{"compound": "In5GaN5As", "space_group": "Cm", "system": "biaxial ε∥ = -2%, (001) plane", "method": "PBEsol", "volume [A^3/atom]": 16.0}
{"compound": "Ti2TaVGe2", "space_group": "Immm", "method": "MACE-MPA-0 (machine-learned potential)", "volume [A^3/atom]": 16.1}
{"compound": "MgSiAsP", "space_group": "Cc", "system": "P1 configuration, 67% heteroatomic pairs", "method": "SevenNet-0 (machine-learned potential)", "volume [A^3/atom]": 22.7}
{"compound": "HgN3", "space_group": "P2_1/c", "system": "at a pressure of 1.5 GPa", "method": "r²SCAN+D3(BJ)", "volume [A^3/atom]": 15.3}
{"compound": "MgP2O6", "space_group": "P-31m", "method": "r2SCAN", "volume [A^3/atom]": 8.6}
{"compound": "LuOH", "space_group": "R-3m", "method": "GAM", "volume [A^3/atom]": 12.5}
{"compound": "cubic SrVO3", "space_group": "Pm-3m", "method": "MACE-MPA-0 (machine-learned potential)", "volume [A^3/atom]": 12.1, "lab value": "volume 11.32 Å³/atom (diffraction)"}
{"compound": "Cu2ZnSnS4", "space_group": "Pmn21", "method": "HSE06", "volume [A^3/atom]": 20.2, "lab value": "Cu2ZnSnS4 (I-4): volume 20.02 Å³/atom (293 K, diffraction)"}
{"compound": "Cu2GeTe3", "space_group": "Immm", "method": "SOGGA", "volume [A^3/atom]": 20.9}
{"compound": "Mn4CoPtNi4", "space_group": "P4/m", "system": "biaxial ε∥ = +1%, (001) plane", "method": "CHGNet 0.3.0 (machine-learned potential)", "remark": "not the ground state", "volume [A^3/atom]": 12.3}
{"compound": "W2Co3Cu", "space_group": "R-3m", "method": "PBEsol", "volume [A^3/atom]": 11.8}
{"compound": "LaFI2", "space_group": "P6_3/mmc", "method": "PBEsol+D3(BJ)", "volume [A^3/atom]": 28.1}